DFT results

Q: What does PET-OMat-S (machine-learned potential) give for ScYN2 (No. 123)?
A: The shear modulus (Hill average) is 130.3 GPa, the Young's modulus (Hill average) is 311.3 GPa, the elastic constant C11 is 344.6 GPa, the elastic constant C12 is 76.66 GPa, the elastic constant C13 is 86.96 GPa and the elastic constant C33 is 340.5 GPa.

Q: What does DFT (r2SCAN) give for BiLiCl6 (No. 148) (remark: doubtful: it includes the strain energy of another functional's geometry)?
A: The formation energy is -0.97 eV/atom.

Task: estimate the DFT-PBEsol result for a nanosheet of TaHfSe4.
Answer: work function 4.95 eV

Task: estimate the DFT-PBEsol result for LaAsP2 (C2/m) (-3% biaxial strain in the (010) plane).
Answer: lattice constant a 8.809 Å, lattice constant b 7.523 Å, lattice constant c 5.223 Å, density 5.726 g/cm³, mean distance to the nearest neighbour 2.472 Å and shortest distance from P to its first shell of neighbours 2.240 Å

Task: estimate the DFT (r2SCAN) result for SnHfLaNaO6 (No. 82) (+1.6% uniaxial strain parallel to [110]).
Answer: volume 13.1 Å³/atom

Q: What does PET-OMat-S (machine-learned potential) give for Pt2AgZn (P4/mmm)?
A: The volume is 15.6 Å³/atom.

Task: estimate the DFT-PBE result for SrBaO2 (No. 166) (-4.5% biaxial (0001) strain at constant perpendicular cell length).
Answer: lowest optical phonon at the zone centre (negative if imaginary) 86.39 cm⁻¹ and mean electronic relative permittivity 4.175

Task: estimate the optB88-vdW result for ZrTaGe2Si2 (C2).
Answer: formation energy -0.30 eV/atom

Q: What does DFT-PBEsol give for fct iron platinum?
A: The density is 15.45 g/cm³, the mean distance to the nearest neighbour is 2.664 Å, the lattice constant a is 2.688 Å, the lattice constant c is 3.734 Å and the shortest distance from Pt to another atom is 2.664 Å.
When it is measured, a = 2.719, c = 3.722 Å (CuAu type (L1_0), primitive tetragonal cell, c/a = 1.369). When FePt (tetraferroplatinum, P4/mmm) is measured, the density is 15.07 g/cm³.

Q: What does PET-OMat-S (machine-learned potential) give for PbHF (No. 216) (remark: without LO-TO splitting)?
A: The highest zone-center phonon is 551 cm-1.

Task: estimate the DFT-PBEsol result for Cd4TeSeS2 (No. 8).
Answer: volume 27.8 Å³/atom

Task: estimate the mBJ result for Ti2HfCa3O9 (No. 164) (in the unit cell of Sr3HfTi2O9).
Answer: electron effective mass 0.96 m_e

Task: estimate the CHGNet 0.3.0 (machine-learned potential) result for Ba2MnVO6 (Pmm2) (-3% biaxial strain in the (001) plane).
Answer: volume 13.4 Å³/atom

Task: estimate the DFT-PBE result for δ-tungsten mononitride (under biaxial strain of +3% in the (0001) plane).
Answer: density of states within about 0.2 eV of the Fermi level 0.524 states/eV per atom, mean Fermi velocity 6.748 10⁵ m/s, energy relative to the unstrained cell 33.34 meV/atom and mean in-plane stress, positive in tension 17.32 GPa

Q: What does DFT-PBE give for Hg2SSe (No. 115) (under biaxial strain of +0.5% in the (001) plane)?
A: The volume is 29.0 Å³/atom.

Q: What does DFT-PBEsol give for 8H-silicon carbide (under biaxial strain of +2% in the (0001) plane)?
A: The energy relative to the unstrained cell is 14.70 meV/atom and the mean in-plane stress, positive in tension is 10.95 GPa.

Q: What does DFT-PBE give for AlCuRh (No. 47)?
A: The density of states within about 0.2 eV of the Fermi level is 0.833 states/eV per atom.

Q: What does HSE06@PBE give for zinc silicon nitride (No. 160) (under biaxial strain of -0.8% in the (0001) plane)?
A: The computed band gap is 2.28 eV.

Task: estimate the HSE06@PBE result for Li2Na2OSe (No. 160) (at 12 GPa).
Answer: computed smallest direct gap 3.278 eV

Task: estimate the GW (G0W0@PBE) result for cubic SrTiO3 (Pm-3m).
Answer: computed smallest direct gap 3.717 eV
In the lab, it shows a smallest direct gap of 3.75 eV (perovskite, ellipsometry).

Task: estimate the r2SCAN+D3(BJ) result for In4P2AsSb (No. 25).
Answer: computed smallest direct gap 0.178 eV

Q: What does DFT (LDA) give for Al2Ga2P3Sb (No. 6)?
A: The electron effective mass is 0.25 m_e.

Task: estimate the DFT-PBEsol result for Zr2PbBaO6 (No. 25) (under biaxial strain of -1% in the (001) plane).
Answer: longest distance from Ba to its first shell of neighbours 3.164 Å and strain normal to the (001) plane 0.893 %

Task: estimate the DFT-PBEsol result for Al2InP3 (No. 156) (under biaxial strain of -3.6% in the (0001) plane).
Answer: computed band gap 0.69 eV

Task: estimate the r2SCAN+rVV10 result for Ni3CoSi4 (No. 6).
Answer: density of states within about 0.2 eV of the Fermi level 0.259 states/eV per atom

Task: estimate the PET-OMat-S (machine-learned potential) result for Al4GaSb5 (No. 8) (under biaxial strain of +1.2% in the (100) plane).
Answer: volume 30.7 Å³/atom

Q: What does PET-OMat-S (machine-learned potential) give for dhcp Co (P63/mmc)?
A: The volume is 10.8 Å³/atom.
When Co (Fm-3m) is measured, the volume is 11.13 Å³/atom (diffraction).

Task: estimate the DFT-PBE result for MnCa2BaAs3 (No. 62).
Answer: largest spin moment on one atom 3.590 μB

Task: estimate the DFT-PBEsol result for bct tin (No. 139) (Immm starting geometry).
Answer: volume 26.3 Å³/atom
Experiment gives Sn (I4/mmm) a volume of 29.51 Å³/atom (diffraction).

Task: estimate the DFT-PBEsol result for AlGa3Sb3As (No. 160).
Answer: density 5.142 g/cm³, mean distance to the nearest neighbour 2.578 Å, lattice constant a 4.261 Å, lattice constant c 41.67 Å and mean distance from the Sb site to its 4 nearest neighbours 2.632 Å

Task: estimate the DFT-PBEsol result for CdNa2GeO4 (No. 119) (at 3 GPa).
Answer: computed band gap 1.07 eV

Q: What does r2SCAN+rVV10 give for ScBN2 (R32) (at 12 GPa)?
A: The computed smallest direct gap is 0.290 eV.